DFT results

Crystal & Space group & experimental value & Theory & Result \\
\hline
Zr$_5$Pb$_3$ & P6$_3$/mcm & a = 8.529, c = 5.852 Å (diffraction) & BLYP & a-axis lattice constant 8.789 Å; c-axis length 5.969 Å \\
olivine Tm$_2$ZnS$_4$ & - & a = 13.308, b = 7.769, c = 6.285 Å (diffraction, on the paper's own axes) & optB86b-vdW & a-axis lattice constant 13.271 Å; unit cell dimension b 7.727 Å; c-axis length 6.257 Å \\
Na$_2$ZnGe$_2$Se$_6$ & I4/mcm & a = 7.757, c = 18.734 Å (293 K, diffraction) & BEEF-vdW & a-axis lattice constant 7.980 Å; c-axis length 19.194 Å \\
U$_3$Si & I4/mcm & a = 6.03, c = 8.696 Å (δ, tetragonal) & PBE & a-axis lattice constant 6.006 Å; c-axis length 8.530 Å \\